{"formula": "Ca₃AlO", "sg": "Pm3̄m, No. 221", "case": "-1% uniaxial deformation along [110]", "xc": "HSE03", "computed band gap Eg [eV]": 0.00}
{"formula": "rosiaite-type CaSb₂O₆", "case": "biaxially strained by -4.5% in the (0001) plane, cell otherwise fixed", "xc": "HSE06@PBE", "computed band gap Eg [eV]": 5.60, "expt.": "unstrained CaSb2O6 (P-31m): band gap 5.0 eV (powder, optical)"}